Calculated properties

Crystal	Space group	Case	Theory	Remark	Result	measured
monoclinic CdZnCa₄As₄	Cm	-	SevenNet-0 (machine-learned potential)	-	G_H 18.24 GPa; Young's modulus E in the Hill approximation 47.82 GPa; maximum zone-centre phonon frequency ω_max of the modelled cell 195.7 cm-1; E_mix (ref. Ca₂CdAs₂ and Ca₂ZnAs₂, both Cmc21) 3.507 meV atom⁻¹; Poisson's ratio (Voigt–Reuss–Hill average) 0.311; polycrystalline longitudinal elastic wave velocity v_l 3.973 km/s	-
cubic PtLi₂H₆	Fm-3m	ε_biax = +1.2% in the (001) plane	PBEsol	without LO-TO splitting	highest optical phonon frequency at Γ 2134 cm-1	-
orthorhombic Ag₂Pt₅Pd	Immm	ε_[001] = -0.8%, uniaxial	EAM (force field)	without LO-TO splitting	highest optical phonon frequency at Γ 219 cm-1	-
hexagonal TiTe₂	P6₃mc	ε_biax = +1.5% in the (0001) plane	PBEsol+DMFT	-	maximum dynamically screened moment of a d shell in the paramagnetic state 0.120 Bohr magnetons; largest unscreened (instantaneous) d-shell local moment 1.534 Bohr magnetons; quasiparticle mass renormalisation 1.161	-
orthorhombic CdMgO₂	Pmmn	in the unit cell of MgZnO₂	r2SCANh	-	theoretical band-gap energy 3.07 eV	-
tetragonal AlIn₂BN₄	I-4	-	HSE06	-	theoretical band-gap energy 2.56 eV	-
trigonal B₄N₂PAs	P3m1	+1.5% shear deformation between [11-20] and [0001]	PET-MAD-S 1.6 (machine-learned potential)	-	strain-induced change in total energy 0.770 meV atom⁻¹; shear stress 1.976 GPa	-
orthorhombic GeO₂	Ama2	-	PBEsol	-	Debye temperature from elastic wave velocities 302.7 K	GeO2 (amorphous): Debye temperature = 309 K (low-temperature limit)
trigonal Ag₂Cu₂MgSr	P-3m1	-	PBEsol	-	lowest q = 0 optical phonon frequency ν_opt (minus sign if imaginary) 61.47 cm-1	-
rhombohedral AlIn₆As₆Sb	R3m	-	PBEsol	-	lowest q = 0 optical phonon frequency ν_opt (minus sign if imaginary) 23.28 cm-1	-
hexagonal close-packed Al	-	+3.6% shear deformation between [1-100] and [0001]	PBEsol	-	lowest q = 0 optical phonon frequency ν_opt (minus sign if imaginary) 141.6 cm-1	-
triclinic LiNa₃H₄Te₄	P1	-	LDA	-	average electron effective mass 0.38 m_0	-
tetragonal Sn₂AuInAg₂	P-4m2	-	BLYP	-	theoretical band-gap energy 0.00 eV	-
C15 Cr₂Zr	Fd-3m	-	HSE06	without LO-TO splitting	highest optical phonon frequency at Γ 323 cm-1	-
BaRa3F8	Pm-3m	-	PBEsol	-	formation enthalpy -3.81 eV per atom	-
NaAgZnSiTe4	I-4	-	r2SCAN	-	cell volume per atom 31.4 A^3/atom	-
orthorhombic SiSSe	Ima2	ε_biax = +1% in the (010) plane	SCAN+rVV10	doubtful: it relaxed to a cell whose proportions differ from the given one's by over 8%	strain-induced change in total energy 0.790 meV atom⁻¹; mean biaxial stress (tension positive) 0.520 GPa	-
tetragonal In₂ZrSi	I4/mmm	-	PBEsol	without LO-TO splitting	highest optical phonon frequency at Γ 240 cm-1	-
cubic Pt₃Nb	Pm-3m	-	PBEsol	-	cell volume per atom 15.4 A^3/atom	Pt3Nb (P21/m): volume = 15.35 Å³/atom (diffraction)
tetragonal Al₈RhTi₂	P4/mmm	-	SevenNet-0 (machine-learned potential)	-	cell volume per atom 16.1 A^3/atom	-
NiCu2In	P4/mmm	-	TM	-	D(E) averaged from about 0.2 eV below to about 0.2 eV above E_F 0.478 states/eV per atom; mean Fermi speed 5.980 10⁵ m/s	-
Mg3V2O8	Cmce	+0.5% biaxial strain in the (100) plane	PBEsol	-	strain-induced change in total energy 0.409 meV atom⁻¹; mean biaxial stress (tension positive) 1.178 GPa	-
2H-WSe₂	-	ε_[0001] = -3%, uniaxial	LDA	-	strain-induced change in total energy 3.770 meV atom⁻¹; stress along the uniaxial loading direction (positive for tension) -2.159 GPa	-
triclinic LiS	P-1	-	PBEsol	-	static dielectric constant 9.9	-